Simulation summary

An ultrathin sheet of zirconium tungstate in P-3m1, No. 164 (1 ML) was studied in mBEEF (remark: doubtful: it includes the strain energy of another functional's geometry), where its formation enthalpy equals -2.65 eV per atom.
Pd2Au2AgCu2 in C2/m was studied in DFT-PBEsol, where its formation enthalpy equals -0.08 eV per atom.
Tl2TeCl4I2 in I4/m, No. 87 was studied in DFT-PBEsol, where its formation enthalpy equals -0.75 eV per atom.
BaSrTe2 in R-3m was studied in DFT-HSE06, where its formation enthalpy equals -2.00 eV per atom.
ScHf2Zn9 in C2/m, No. 12 was studied in DFT (LDA) (remark: doubtful: it includes the strain energy of another functional's geometry), where its formation enthalpy equals -0.25 eV per atom.
Ba2MgB2S6 in C2/m was studied in rSCAN (remark: doubtful: it includes the strain energy of another functional's geometry), where its formation enthalpy equals -1.47 eV per atom.
An ultrathin sheet of ScSiTe3 in P-31m, No. 162 (1 ML) was studied in N12 (remark: doubtful: it includes the strain energy of another functional's geometry), where its formation enthalpy equals -0.62 eV per atom.
Zr4AlAs in P4/mcc, No. 124 was studied in DFT-r2SCAN, where its formation enthalpy equals -0.73 eV per atom.
Within DFT-r2SCAN, AlB2As3 in I-4m2, No. 119 is found to have a formation enthalpy of -0.09 eV per atom.
Within MACE-MPA-0 (machine-learned potential), Cu2SbPS6 in Cm, No. 8 is found to have a formation enthalpy of -0.12 eV per atom.
Within DFT-HSE06, MgGa12 in Im-3, No. 204 (remark: doubtful: it includes the strain energy of another functional's geometry) is found to have a formation enthalpy of 0.03 eV per atom.
Ti6ZnTe2 in P-62m, No. 189 was studied in r²SCAN+rVV10+SOC (remark: doubtful: it includes the strain energy of another functional's geometry), where its formation enthalpy equals -0.45 eV per atom.
Within r²SCAN+D3(BJ), ordered InSe0.75S0.25 in Pm, No. 6 is found to have a formation enthalpy of -0.69 eV per atom.
Within GAM, MnNiSe2S2 in Cm, No. 8 (remark: doubtful: it includes the strain energy of another functional's geometry) is found to have a formation enthalpy of 0.04 eV per atom.
V11Ru in Immm, No. 71 was studied in DFT-r2SCAN, where its formation enthalpy equals -0.13 eV per atom.
Cs2AgAuBr6 in I4/mmm was studied in DFT (LDA) (remark: doubtful: it includes the strain energy of another functional's geometry), where its formation enthalpy equals -1.17 eV per atom.
Rb2GeClI3 in Immm, No. 71 was studied in rSCAN (remark: doubtful: it includes the strain energy of another functional's geometry), where its formation enthalpy equals -1.34 eV per atom.
Experimentally, GeS2 (P21/c) has a formation enthalpy of -125 kJ/mol, or -0.431 eV per atom (at 298 K, by fluorine bomb calorimetry). tetragonal GeS2 in I-42d was studied in DFT-r2SCAN, where its formation enthalpy equals -0.41 eV per atom.
Co10CuNi in Cm, No. 8 was studied in OFR2 (remark: doubtful: it includes the strain energy of another functional's geometry), where its formation enthalpy equals 0.04 eV per atom.
Within DFT-PBEsol, Sn5SiGe8 in Cm, No. 8 is found to have a formation enthalpy of 0.04 eV per atom.
CuZrF6 in C2/m was studied in SevenNet-0 (machine-learned potential), where its formation enthalpy equals -2.80 eV per atom.
ordered CdTe0.75Se0.25 in Cm, No. 8 was studied in DFT-r2SCAN, where its formation enthalpy equals -0.60 eV per atom.
Within SOGGA, Y6C2NTe3 in C2/m, No. 12 (remark: doubtful: it includes the strain energy of another functional's geometry) is found to have a formation enthalpy of -1.11 eV per atom.
Within DFT (LDA), RbCl3 in P-1, No. 2 (remark: doubtful: it includes the strain energy of another functional's geometry) is found to have a formation enthalpy of -1.18 eV per atom.
Ti3VIn2 in Amm2, No. 38 was studied in PET-OMat-S (machine-learned potential), where its formation enthalpy equals -0.08 eV per atom.
Within r²SCAN+D3(BJ)+SOC, La4AgAu3Si4 in Imm2 (remark: doubtful: it includes the strain energy of another functional's geometry) is found to have a formation enthalpy of -0.88 eV per atom.
Ga3AlN3P in R3m, No. 160 was studied in DFT (LDA), where its formation enthalpy equals -0.68 eV per atom.
Within LAK, Y4SiSeS2 in P2/m (remark: doubtful: it includes the strain energy of another functional's geometry) is found to have a formation enthalpy of -1.84 eV per atom.
Within r²SCAN+SOC, Y2PTe in R-3m (remark: doubtful: it includes the strain energy of another functional's geometry) is found to have a formation enthalpy of -1.82 eV per atom.
Sr4Sb2O in I4mm, No. 107 was studied in DFT (LDA) (remark: doubtful: it includes the strain energy of another functional's geometry), where its formation enthalpy equals -1.72 eV per atom.
PtNiGe2 in P21/m, No. 11 was studied in DFT-r2SCAN, where its formation enthalpy equals -0.38 eV per atom.
Mg2ScCd in I4/mmm, No. 139 was studied in LAK (remark: doubtful: it includes the strain energy of another functional's geometry), where its formation enthalpy equals -0.10 eV per atom.